First-principles data

At the HSE06+D3(BJ) level, HfZrTi<sub>2</sub>Te<sub>8</sub> (#10) (m/n superlattice, m = 1, n = 1) (remark: doubtful: it includes the strain energy of another functional's geometry) shows a ΔH<sub>f</sub> of -0.9 eV/atom.
According to PBEsol+DMFT, TiCo<sub>2</sub>Cu (#123) has a calculated band gap E<sub>g</sub> of 0.0 eV.
At the r2SCAN level, chalcopyrite CuGaSe<sub>2</sub> shows a mean atomic volume of 22 A^3/atom. Experiment gives it a volume of 21.76 Å³/atom (293 K, diffraction).
According to rev-vdW-DF2, Y<sub>2</sub>NiRh (#51) (m/n superlattice, m = 1, n = 1) has a D(E) averaged from about 0.4 eV below to about 0.4 eV above E<sub>F</sub> of 0.540 states/eV per atom.
At the PBEsol level, ZrTiSi<sub>4</sub> (#38) (m/n superlattice, m = 1, n = 1) shows a D(E) averaged from about 0.4 eV below to about 0.4 eV above E<sub>F</sub> of 0.280 states/eV per atom.
According to TM, CaMgSbH (#187) has a ΔH<sub>f</sub> of -0.6 eV/atom.
At the PBEsol level, Mo<sub>2</sub>AsP (#25) (m/n superlattice, m = 2, n = 2) shows a mean atomic volume of 15 A^3/atom.
According to HISS, CaNiPdGeSi (#28) (m/n superlattice, m = 2, n = 2) has a mean atomic volume of 17 A^3/atom.
According to r2SCAN, Zr<sub>4</sub>TeSe (#12) has a ΔH<sub>f</sub> of -0.8 eV/atom.
At the PET-OMat-S (machine-learned potential) level, MoWGe<sub>4</sub> (#67) (m/n superlattice, m = 2, n = 2) shows a mean atomic volume of 15 A^3/atom.
According to PBEsol, MoRh (P4/mmm) has a mean atomic volume of 14 A^3/atom.
According to WC, La<sub>2</sub>Y<sub>2</sub>Mg<sub>2</sub>AlGa (#99) (m/n superlattice, m = 1, n = 1) has a calculated band gap E<sub>g</sub> of 0.0 eV.
According to optB88-vdW, cubic Laves phase TiCr<sub>2</sub> has a ΔH<sub>f</sub> of -0.1 eV/atom.
According to r2SCAN, BaSb<sub>2</sub> (#11) has a mean atomic volume of 36 A^3/atom.
According to MACE-MPA-0 (machine-learned potential), Mg<sub>2</sub>PtCu<sub>3</sub> (#166) has a ΔH<sub>f</sub> of -0.4 eV/atom.
At the HSE06 level, CuAgP<sub>2</sub>N<sub>4</sub> (#82) (m/n superlattice, m = 1, n = 1) (remark: doubtful: two programs disagree under PBEsol) shows a ΔH<sub>f</sub> of -0.2 eV/atom.
According to r2SCAN, Nb<sub>2</sub>SeS (#25) (m/n superlattice, m = 3, n = 3) has a D<sub>calc</sub> of 7.363 g/cm³, a mean nearest-neighbour distance of 2.561 Å, a length of lattice vector a of 3.364 Å, a b-axis lattice constant of 3.395 Å, a cell parameter along the c axis of 17.58 Å and an average distance from S to its 6 nearest neighbors of 2.543 Å.
According to PBEsol+DMFT, MgCoPtSi<sub>2</sub> (#12) (m/n superlattice, m = 1, n = 1) has a calculated band gap E<sub>g</sub> of 0.0 eV.
At the r2SCAN level, HfTaSi (Pnma) shows a reflectivity R(λ = 589 nm) of 50.55 %, a refractive index at a wavelength of 589 nm of 3.463 and a refractive index at a wavelength of 193 nm of 2.017.
At the HSE06 level, CoPdMnNi (#160) (m/n superlattice, m = 1, n = 1) (remark: doubtful: it relaxed to a cell whose proportions differ from the given one's by over 8%) shows a D(E) averaged from about 0.4 eV below to about 0.4 eV above E<sub>F</sub> of 0.263 states/eV per atom, a spin polarisation near the Fermi level of -11.65 % and a maximum site-projected spin moment of 4.177 μB.
According to PBEsol, hcp Au (P63/mmc) has a bulk modulus B<sub>0</sub> of 173 GPa. Experiment gives Au (fcc, Fm-3m) a bulk modulus of 173.2 GPa (293 K).
According to r2SCAN, TaMo3 (P4/mmm) has a D<sub>calc</sub> of 12.02 g/cm³, a mean nearest-neighbour distance of 2.760 Å, a length of lattice vector a of 4.506 Å, a cell parameter along the c axis of 3.190 Å and an average distance from Ta to its 8 nearest neighbors of 2.760 Å.
At the MACE-MPA-0 (machine-learned potential) level, Hf<sub>8</sub>VMo (#10) (m/n superlattice, m = 1, n = 1) shows a shear modulus (VRH average) of 35.79 GPa, an E<sub>VRH</sub> of 97.13 GPa, a VRH Poisson's ratio of 0.357, a longitudinal acoustic velocity (polycrystalline average) of 3.564 km s⁻¹, a v<sub>t</sub> (polycrystal) of 1.681 km s⁻¹ and a θ<sub>D</sub> from the mean sound velocity of 205.3 K.
According to PET-OMat-S (machine-learned potential), GdNiGe (#194) (remark: doubtful: it relaxed to a cell whose proportions differ from the given one's by over 8%) has a mean atomic volume of 19 A^3/atom.
At the PBEsol level, Ni<sub>3</sub>Pd<sub>3</sub>Cd<sub>2</sub> (#164) (m/n superlattice, m = 2, n = 2) shows a mean atomic volume of 14 A^3/atom.
According to PET-OMat-S (machine-learned potential), V2CoNiSi2 (P-6m2) (1 + 1 superlattice) has a shear modulus (VRH average) of 73.40 GPa, an E<sub>VRH</sub> of 196.3 GPa, a highest phonon frequency at q = 0 for the cell used in the calculation of 385.6 cm⁻¹, a VRH Poisson's ratio of 0.337, a longitudinal acoustic velocity (polycrystalline average) of 6.839 km s⁻¹ and a v<sub>t</sub> (polycrystal) of 3.390 km s⁻¹.
At the PBEsol+U level, CsScO2 (R-3m) shows a θ<sub>D</sub> from the mean sound velocity of 426.8 K.
According to SevenNet-l3i5 (machine-learned potential), ErVS<sub>4</sub> (#141) has a mean atomic volume of 24 A^3/atom.
According to r2SCAN, GdH3 (P63/mmc) has a ΔH<sub>f</sub> of -0.7 eV/atom.
At the SevenNet-0 (machine-learned potential) level, MoWCr<sub>10</sub> (#47) (m/n superlattice, m = 1, n = 1) shows a shear modulus (VRH average) of 30.60 GPa, an E<sub>VRH</sub> of 87.61 GPa, a VRH Poisson's ratio of 0.432, a longitudinal acoustic velocity (polycrystalline average) of 5.329 km s⁻¹, a v<sub>t</sub> (polycrystal) of 1.849 km s⁻¹ and a θ<sub>D</sub> from the mean sound velocity of 270.6 K.
At the r2SCAN level, Y2CS (R3m) shows a ΔH<sub>f</sub> of -1.5 eV/atom.
According to HSE06, RbKAuP (#40) has a ΔH<sub>f</sub> of -0.5 eV/atom.